First-principles data

According to PET-OMat-S (machine-learned potential), Ti2TaZrSi4 (Pmmm) (remark: without LO-TO splitting) has a top optical phonon of 377 cm⁻¹. According to Stillinger-Weber (force field), Cd6S5Se (Cm) (remark: without LO-TO splitting) has a top optical phonon of 378 cm⁻¹. At the MACE-MPA-0 (machine-learned potential) level, TaHf2YO8 (I-4) (remark: without LO-TO splitting) shows a top optical phonon of 781 cm⁻¹. According to rev-vdW-DF2, SnPbCl4 (R-3m) (remark: without LO-TO splitting) has a top optical phonon of 197 cm⁻¹. At the PBE level, chalcopyrite copper gallium diselenide (I-42d) (P = 3 GPa) (remark: without LO-TO splitting) shows a top optical phonon of 247 cm⁻¹. Experimentally, CuGaSe2 (chalcopyrite, I-42d) at ambient pressure has a highest zone-centre phonon of 273 cm⁻¹ (single crystal, E mode, Raman). At the LAK level, BaHF (F-43m) (remark: without LO-TO splitting) shows a top optical phonon of 758 cm⁻¹. At the MACE-MPA-0 (machine-learned potential) level, Ga10Fe2HfSr (Pmmm) (remark: without LO-TO splitting) shows a top optical phonon of 265 cm⁻¹. According to PET-OMat-S (machine-learned potential), HfZr2TiSi4 (Pm) (remark: without LO-TO splitting) has a top optical phonon of 400 cm⁻¹. According to SevenNet-l3i5 (machine-learned potential), Pd7Ge2Si2 (P3m1) (remark: without LO-TO splitting) has a top optical phonon of 324 cm⁻¹. According to GFN1-xTB (tight binding), SnSi5 (Imm2) (remark: without LO-TO splitting) has a top optical phonon of 478 cm⁻¹. At the WC level, CsCl-type ZnTi (-0.8% isotropic strain within the (001) plane) (remark: without LO-TO splitting) shows a top optical phonon of 236 cm⁻¹. According to PBEsol, tantalum phosphide (I41md) (ε = -2.4% along [100], all other strain components zero) (remark: without LO-TO splitting) has a top optical phonon of 420 cm⁻¹. In experiments on unstrained TaP (I41md), the highest zone-centre phonon is 411 cm⁻¹ (single crystal, Raman at room temperature).